Calculated properties

At the PET-OMAD-S (machine-learned potential) level, wurtzite-stannite ZnCu₂GeSe₄ shows a volume of 21 Å³/atom. In experiments on ZnCu2GeSe4 (I-42m), the volume is 21.73 Å³/atom (diffraction).
At the r2SCAN level, tetragonal Pt₃Hf₅ (P4̄m2) shows a density of 16.61 g/cm³, a mean distance to the nearest neighbour of 2.695 Å, a lattice constant a of 5.293 Å, a lattice constant c of 5.273 Å and a mean distance from the Hf site to its first shell of neighbours of 2.715 Å.
At the r2SCAN level, monoclinic CaSe₂ (C2/c) (remark: doubtful) shows a hole mass (harmonic mean over directions) of 0.966 m_e.
According to PBEsol, tetragonal ordered In₀.₅Ga₀.₃₇₅Al₀.₁₂₅Sb (P4̄m2) has a computed band gap of 0.0 eV.